First-principles data

Crystal & Symmetry & Case & expt. & Method & Result \\
\hline
triclinic cupric tungstate & - & under an applied pressure of 3 GPa & CuWO4 (P-1) at ambient pressure: volume 11.02 Å³/atom (diffraction) & r²SCAN & volume per atom 10.8 Å³/atom \\
AlCu₄Ni₂ & R3m & -2.4% (0001) biaxial strain & - & EAM (force field) & strain energy 11.02 meV per atom; average in-plane stress (σ_xx + σ_yy)/2 (tensile > 0) -6.709 GPa \\